[r2SCAN] ThMnB4 [Pbam], (041) surface: work function = 3.49 eV
[r2SCAN+U] Li2AgCu3O6 [C2/m]: formation energy = -0.98 eV/atom
[DD-r2SCANH with spin-orbit coupling] monoclinic HfRbCsO3 [P21/m, #11]: calculated band gap = 6.91 eV
[r2SCAN+rVV10] orthorhombic Pb4SrTe5 [Immm, #71], anion: Te: energy of hydrolysis to H2Te = 0.25 eV per H₂O
[r2SCAN+rVV10] tetragonal ZnO [P4/nmm, #129]: volume = 11.0 Å³/atom; vs observed: ZnO (P63mc): volume 11.90 Å³/atom (298 K, diffraction)
[PBEsol] hexagonal Mg6B2N [P-6m2, #187]: shear modulus = 43 GPa, Young's modulus = 107 GPa
[r2SCAN+rVV10] orthorhombic La16As2O16Te3Se2 [Immm, #71]: density = 6.16 g/cm³, cohesive energy = 6.68 eV/atom
[Meep, on r2SCAN] tetragonal Au4HfLu [P4/mmm, #123]: wire-grid extinction ratio at 248 nm = 34.8 dB, wire-grid transmittance at 248 nm = 44 %
[r2SCAN+rVV10] Ca3SiO4Br2 [P-1]: net magnetic moment = 0.00 μB/atom
[G0W0@r2SCAN, before the exciton] trigonal GaLaN2 [P3121, #152]: calculated band gap by G0W0, before the exciton = 3.86 eV
[r2SCAN] Cs9AuO [Cmmm], wavelength: 633, thickness: 10: contrast of the reflectance between polarisations at 633 nm = 13 points, mean absorption of a small sphere in water from 400 to 700 nm = 12.9 μm² per μm³, mean absorption of a small sphere in water from 700 to 1350 nm = 42.9 μm² per μm³, mean ε2 of the transitions between bands from 800 to 2500 nm = 5.2
[r2SCAN] monoclinic AlLaSr2O5 [P21/c, #14], temperature: 300: lattice thermal conductivity in its best direction at 300 K by the Boltzmann equation in r2SCAN = 2.31 W/(m K), mean lattice thermal conductivity with one isotope of each element at 300 K by the Boltzmann equation in r2SCAN = 2.00 W/(m K), share of the heat-carrying phonons' scattering that is by four-phonon collisions at 300 K by the Boltzmann equation in r2SCAN = 9.6 %, free path beyond which half of the heat is carried at 300 K by the Boltzmann equation in r2SCAN = 18.0 nm, lattice thermal conductivity along a at 300 K by the Boltzmann equation in r2SCAN = 1.79 W/(m K), lattice thermal conductivity along b at 300 K by the Boltzmann equation in r2SCAN = 1.91 W/(m K)